DFT results

At the MACE-MPA-0 (machine-learned potential) level, LiAgS in P4/nmm shows an elastic constant C44 of 3.83 GPa, a Poisson's ratio (Hill average) of 0.417, a longitudinal speed of sound in a polycrystal of 3.643 km/s, a transverse speed of sound in a polycrystal of 1.373 km/s and an elastic Debye temperature of 182.3 K.
At the SevenNet-0 (machine-learned potential) level, Mg3Co5O8 in Pm (remark: not the ground state) shows a shear modulus (Hill average) of 28.62 GPa, a Young's modulus (Hill average) of 79.16 GPa, a Poisson's ratio (Hill average) of 0.383, a longitudinal speed of sound in a polycrystal of 6.002 km/s, a transverse speed of sound in a polycrystal of 2.614 km/s and an elastic Debye temperature of 381.0 K.
Experimentally, unstrained FeB (Pnma) has a volume of 8.23 Å³/atom (300 K, diffraction). According to MACE-MPA-0 (machine-learned potential), FeB in #62 (-2.4% [010] uniaxial strain) has a volume of 7.8 Å³ per atom.
According to PBEsol, Li3OCl in #221 (+2.25% equibiaxial strain in (111), other strain components zero) has a static dielectric constant of 17.9.
According to r2SCAN, InBSbAs in R3m has a density of states at the Fermi level of 0.301 states/eV per atom.
At the HSE06@PBE level, a sheet of GaGe2SbS5 (remark: doubtful) shows an electron affinity of 4.25 eV.
According to WC, a two-dimensional (2D) nanosheet of GaS has an ionization potential of 6.20 eV.
At the r2SCAN level, HfZr2N3 in #12 (-1% [001] uniaxial strain) shows a density of states within about 0.4 eV of the Fermi level of 0.312 states/eV per atom, an energy relative to the unstrained cell of 1.376 meV/atom and a uniaxial stress, positive in tension of -3.660 GPa.
At the GLLB-SC level, HfZr2GeO8 in #82 (+1% isotropic strain within the (001) plane) shows a theoretical smallest direct gap of 7.181 eV.
At the PBEsol level, Cs2InBiCl6 in #123 (remark: doubtful) shows a density of states within about 0.2 eV of the Fermi level of 0.165 states/eV per atom.
According to PBEsol, CsCl-type BeCo has a density of states within about 0.2 eV of the Fermi level of 0.938 states/eV per atom, a mean Fermi velocity of 3.543 10⁵ m/s, a spin polarisation near the Fermi level of -47.73 %, a largest spin moment on one atom of 0.352 μB, a Drude plasma energy (mean over directions) of 7.102 eV and a resistivity times mean free path, ρλ (mean over directions) of 4.760 10⁻¹⁶ Ω m².
At the r2SCAN level, Sc6InAlN8 in Pmmm shows a theoretical smallest direct gap of 0.926 eV.